Computed values

Crystal & Method & Result & experimental value \\
\hline
TlSe-type InKS2 & r²SCAN & hole mass (harmonic mean over directions) 1.029 m_e & - \\
hcp nickel & LDA & density of states within about 0.2 eV of the Fermi level 1.902 states/eV per atom; spin polarisation near the Fermi level -81.62 %; largest spin moment on one atom 0.607 μB & Ni (Fm-3m): ordered moment = 0.6 μB (for Ni, reduced to saturation at 0 K) \\